Computed values

Ga3AlAs3Sb (Pmm2); DFT-LDA; lattice parameter a 4.053 Å; lattice constant b 4.054 Å; length of lattice vector c 11.43 Å; density ρ 5.152 g/cm^3; average nearest-neighbour interatomic distance 2.463 Å
FeNbO4 (Cmmm), (001) biaxial strain, ε = -2%; DFT (PBEsol) (remark: not the ground state); max. atomic spin moment m_s 3.718 μ_B; strain energy per atom 9.495 meV per atom; mean in-plane normal stress in the tension-positive convention -6.996 GPa
Pb2FeNbO6 (P4/mmm), +0.8% uniaxial strain parallel to [001]; DFT (PBEsol); average lateral strain -0.173 %
Co11Pd3 (P3m1), (0001) biaxial strain, ε = +1.2%; DFT (PBEsol); density of states within about 0.4 eV of the Fermi energy 0.930 states/eV per atom; spin polarization near the Fermi level -63.16 %; max. atomic spin moment m_s 1.868 μ_B; strain energy per atom 4.633 meV per atom; mean in-plane normal stress in the tension-positive convention 5.246 GPa
HS (P41212); r2SCAN+D3(BJ) (remark: doubtful); m_h* (harmonic average over directions) 3.720 m₀; Poisson's ratio (Voigt–Reuss–Hill average) 0.302
open-framework Si (Si24) (Cmcm); Stillinger-Weber (force field); Hill-averaged shear modulus G_H 35.53 GPa; polycrystalline Young's modulus (Hill) 93.89 GPa; Poisson's ratio (Voigt–Reuss–Hill average) 0.321; theoretical Vickers hardness (H_v, empirical model) 5.366 GPa; speed of sound (longitudinal, polycrystalline) 7.994 km s⁻¹; shear sound speed (polycrystalline) 4.103 km s⁻¹ [lab value: Si (Fd-3m): shear modulus 68.1 GPa (Voigt average of single-crystal constants), Poisson's ratio 0.28 (298 K), longitudinal speed of sound 8490 m/s (typical value), transverse speed of sound 5.34 km/s; Si (cubic, Fd-3m): Knoop hardness 1150 kgf/mm² (298 K); Si (phase not stated): Young's modulus 160 GPa (membrane material)]
GdVO4 (I41/amd); SevenNet-0 (machine-learned potential); atomic volume 14 Å^3/atom [lab value: volume 13.63 Å³/atom (diffraction)]
ZrTiTaN3 (P3m1); r2SCAN meta-GGA; density of states within about 0.4 eV of the Fermi energy 0.384 states/eV per atom
Lu5Mn6Co13 (R-3m); DFT (PBE); formation energy -0.1 eV atom⁻¹
zinc-blende CdTe (F-43m); PET-OMat-S (machine-learned potential); energy relative to the rock-salt phase -176.8 meV per atom
GaSe, sheet; DFT (PBE); in-plane ⟨Y_2D⟩ 65.47 N/m
MnSe (Cmc21); r2SCAN meta-GGA; Hill-averaged shear modulus G_H 14.37 GPa; polycrystalline Young's modulus (Hill) 39.47 GPa; max. atomic spin moment m_s 4.262 μ_B; Poisson's ratio (Voigt–Reuss–Hill average) 0.374; speed of sound (longitudinal, polycrystalline) 4.006 km s⁻¹; shear sound speed (polycrystalline) 1.798 km s⁻¹
CdGeSb2Te5 (P3m1), (0001) biaxial strain, ε_∥ = -2.25%, ε_⊥ = 0; rev-vdW-DF2; average nearest-neighbour interatomic distance 2.982 Å; d_min(Cd–first shell) 2.987 Å; first-shell Cd bond distance (max.) 3.004 Å
NiSi (P63/mmc), initially wurtzite; vdW-DF2; atomic volume 17 Å^3/atom [lab value: NiSi (Pnma): volume 12.15 Å³/atom (diffraction)]
ZrVTi2Si4 (Pmm2); r2SCAN+rVV10 (remark: doubtful: it includes the strain energy of another functional's geometry); formation energy -0.5 eV atom⁻¹
MoTi (Pm-3m); PET-OMAD-S (machine-learned potential); Hill-averaged shear modulus G_H 17.51 GPa; polycrystalline Young's modulus (Hill) 50.70 GPa; elastic modulus C11 211.4 GPa; elastic modulus C12 135.7 GPa; elastic modulus C44 9.84 GPa; Poisson's ratio (Voigt–Reuss–Hill average) 0.448
HgZnS2 (P3m1), uniaxial [11-20] strain of +3%, laterally clamped; SevenNet-l3i5 (machine-learned potential); lowest Γ-point phonon frequency excluding acoustic modes (imaginary reported as negative) 44.03 cm⁻¹
GaAl3N4 (Cm), (001) biaxial strain, ε_∥ = -1.5%, ε_⊥ = 0; DFT (PBE); theoretical E_g 3.8 eV [lab value: Al0.75Ga0.25N (alloy, wurtzite, P63mc): band gap 5.25 eV (film, 300 K, deep-UV photoluminescence)]
NbMoSe4, sheet, ε_biax = -0.8% in plane; LDA (VWN); density of states within about 0.2 eV of the Fermi energy 0.710 states/eV per atom
cubic perovskite SrCoO3 (Pm-3m), -3% biaxial strain in the (001) plane, other dimensions held; DFT (PBE); density of states within about 0.2 eV of the Fermi energy 0.614 states/eV per atom; spin polarization near the Fermi level -75.37 %; max. atomic spin moment m_s 1.852 μ_B [lab value: unstrained SrCoO3 (cubic perovskite, Pm-3m): ordered moment 2.1 μB (polycrystal, for Co, electrochemical synthesis)]
SrCaHfIrO6 (I-4), +2.25% uniaxial strain parallel to [100]; DFT (PBE); density of states within about 0.2 eV of the Fermi energy 0.430 states/eV per atom; spin polarization near the Fermi level -56.83 %; max. atomic spin moment m_s 0.540 μ_B
InScGaAlO6 (R3), -0.75% uniaxial strain along [0001]; DFT (PBEsol); atomic volume 11 Å^3/atom
Ta2N2PCl (Pc); DFT (PBE); formation energy -0.7 eV atom⁻¹
Cs2HgO2 (I4/mmm); DFT (PBEsol); atomic volume 27 Å^3/atom [lab value: volume 27.46 Å³/atom (diffraction)]
K3Sb (P63/mmc), +2% biaxial strain in the (0001) plane; DFT (PBEsol); (0001) out-of-plane strain -0.483 %
moissanite-6H (SiC), initial space group P63mc; DFT (PBEsol); theoretical smallest direct gap 3.016 eV [lab value: SiC (3C, F-43m): smallest direct gap 5.8 eV (X5v-X1c critical point transition, assigned with band calculation, reflectivity)]
NaLiB2O4 (I-4), I-4 order with 100% unlike pairs; HSE03; theoretical E_g 8.4 eV
Ti3MoCN3 (Amm2), (001) biaxial strain, ε = -1%; DFT (PBEsol); first-shell Mo bond distance (max.) 2.261 Å; (001) out-of-plane strain 0.513 %
TaW2 (Fmmm); DFT (PBEsol); atomic volume 16 Å^3/atom
CsCl-type AuGd; DFT-LDA; mean magnitude of the group velocity on the Fermi surface 4.205 10⁵ m/s; max. atomic spin moment m_s 6.755 μ_B
PdTe2 (P-3m1); MACE-MPA-0 (machine-learned potential); lowest Γ-point phonon frequency excluding acoustic modes (imaginary reported as negative) 63.95 cm⁻¹
Mg2CdZn5S8 (R3m); PET-OMat-S (machine-learned potential) (remark: without LO-TO splitting); top zone-centre optical mode 383 cm⁻¹